First-principles data

Ac1 Cs1 O1 Se1 (R3m, #160) / PBEsol / calculated band-gap energy: 1.8 eV
corundum V2O3 (R-3c), -3% biaxial strain in the (10-10) plane, other dimensions held / PBEsol+DMFT / calculated band-gap energy: 0.0 eV [experimental value: unstrained V2O3 (C2/c): band gap = 0.6 eV (at an unstated temperature)]
intermetallic W3Fe (Fm-3m, #225) / HSE06 (remark: not the ground state) / calculated band-gap energy: 0.0 eV
cadmium mercury zinc sulfide Cd3HgZn2S6 (P3m1, #156) / HSE06 / calculated band-gap energy: 1.8 eV
intermetallic Ta2IrAl3 (P6_3/mmc, #194) / mBEEF / calculated band-gap energy: 0.0 eV
Bi1 S3 Se1 Tl2 Y1 (Pm, #6) / r2SCAN / calculated band-gap energy: 1.0 eV
gold cobalt selenide AuCoSe2 (P6_3/mmc, #194) / PBEsol+DMFT / calculated band-gap energy: 0.0 eV
intermetallic Al2Pd3Zn (P4/mmm, #123), on the lattice of Mg2Pd3Zn / N12 / calculated band-gap energy: 0.0 eV